When Mg₂YAg in F4̄3m is calculated with SevenNet-l3i5 (machine-learned potential), the bulk modulus is 45 GPa.
When Sb₂S₂Se in R3̄m (-0.75% biaxial strain in the (0001) plane) is calculated with rVV10 (remark: doubtful), the energy relative to the unstrained cell is 0.873 meV/atom.
We ran TASK on RbIrSe₂ in P3̄m1 and found that its mean electron mass is 0.45 electron masses.
When CdHg5Te6 in P3m1 (+0.8% uniaxial strain along [0001]) is calculated with r²SCAN, the mean transverse strain is -0.225 %.
We ran HSE on AlB2-type ZrB2 in P6/mmm (-2.4% uniaxial strain along [1-100], other dimensions held) and found that its lowest optical phonon at the zone centre (negative if imaginary) is 470.6 cm⁻¹.
We ran vdW-DF3-opt2 on ordered Sr₀.₅Ca₀.₅RuSi₀.₇₅Ge₀.₂₅ in I4mm and found that its volume is 21.1 Å³ per atom.
We ran HSE on Ti6AlSi in P-6m2 and found that its computed band gap is 0.00 eV.
When CaCuIn₂ in Cmcm (at 2 GPa) is calculated with PET-OMat-S (machine-learned potential), the volume is 21.9 Å³ per atom. When CaCuIn2 (Cmcm) at ambient pressure is measured, the volume is 22.09 Å³/atom (diffraction).
When Sr₂ScAgO₄ in P4/mmm is calculated with MACE-MPA-0+D3(BJ) (machine-learned potential), the elastic constant C44 is 5.57 GPa and the Poisson's ratio (Hill average) is 0.356.
When Al₄PBiSb₂ in R3m is calculated with TASK, the mean electron mass is 0.20 electron masses.
When Na4H4TeSSe2 in Cm is calculated with r²SCAN, the energy of formation is -0.67 eV per atom.
When W₃Ti in P4/mmm is calculated with r²SCAN, the computed band gap is 0.00 eV.
We ran GGA-PBEsol on Mg2ZnO3 in Cmc21 and found that its highest zone-centre vibration of the computed cell is 552.9 cm⁻¹ and its energy of mixing from ZnO and MgO in the P63mc structure is -6.297 meV/atom.
When Ti₄Si₂CN in P3̄m1 is calculated with r2SCAN+SOC, the density of states within about 0.2 eV of the Fermi level is 0.374 states/eV per atom.
We ran GGA-PBEsol on Mg₂LaPtGa in I4mm (remark: without LO-TO splitting) and found that its top optical phonon is 301 cm⁻¹.
When In₃Al₂N₄As in R3m is calculated with PET-OMat-S (machine-learned potential) (remark: without LO-TO splitting), the top optical phonon is 725 cm⁻¹.
We ran HSE on Hf₂Mo in P3̄m1 and found that its density of states within about 0.2 eV of the Fermi level is 0.826 states/eV per atom, its shear modulus (Hill average) is 44.15 GPa, its Young's modulus (Hill average) is 120.0 GPa, its elastic constant C11 is 212.1 GPa, its elastic constant C12 is 141.8 GPa and its elastic constant C13 is 86.95 GPa.
When Rb₂SrCd₂O₄ in C2/m is calculated with GGA-PBEsol, the lowest optical phonon at the zone centre (negative if imaginary) is 66.44 cm⁻¹, the mean electronic relative permittivity is 3.870 and the long-wavelength refractive index (mean over directions) is 1.967.
We ran r²SCAN on YAl₃N₄ in I4̄2m (on the lattice of YGa3N4) (remark: without LO-TO splitting) and found that its top optical phonon is 634 cm⁻¹.
When α-PbBiVO₅ (-1.5% uniaxial strain along [001]) is calculated with GGA-PBEsol, the static permittivity is 23.0.
When In2Al2PAs3 in P3m1 (-2.4% biaxial strain in the (10-10) plane) is calculated with DFT-LDA, the computed band gap is 0.65 eV.
We ran HSE on LiZrIrGe in F4̄3m and found that its elastic constant C44 is 109.2 GPa, its Poisson's ratio (Hill average) is 0.290, its longitudinal speed of sound in a polycrystal is 5.248 km/s, its transverse speed of sound in a polycrystal is 2.854 km/s and its elastic Debye temperature is 383.3 K.
When La2AgCu in Fm-3m is calculated with BEEF-vdW, the volume is 27.0 Å³ per atom.
When Rb₂AuCuSe₂ in C2/m (-1% uniaxial strain along [100]) is calculated with HSE, the computed smallest direct gap is 2.396 eV.
We ran GGA-PBEsol on MoCoRh5Ge in Pmmm and found that its energy of formation is -0.25 eV per atom.
When Cu3Ge in Pm-3m is calculated with LDA (VWN), the density of states within about 0.2 eV of the Fermi level is 0.316 states/eV per atom and the mean Fermi velocity is 9.776 10⁵ m/s.
When TaNb₂Hg₆In₃ in Cmmm is calculated with r²SCAN, the volume is 22.9 Å³ per atom.
We ran r²SCAN on RbLi₂YCl₆ in R3̄ and found that its static permittivity is 7.1.
When Pb₄CdS₃Se₂ in I4mm (+2.25% biaxial strain in the (110) plane, other dimensions held) is calculated with HSE (remark: without LO-TO splitting), the top optical phonon is 231 cm⁻¹.
We ran TM on MgCo₂B₂ in I4/mmm and found that its density of states within about 0.2 eV of the Fermi level is 0.288 states/eV per atom.
We ran r²SCAN on MoGeSi in C2/m and found that its electron-phonon coupling constant λ is 0.091 and its electrons' mean free path at 300 K is 32.66 nm.
When ZnLa2N2 in I4/mmm is calculated with WC, the density of states within about 0.2 eV of the Fermi level is 0.374 states/eV per atom.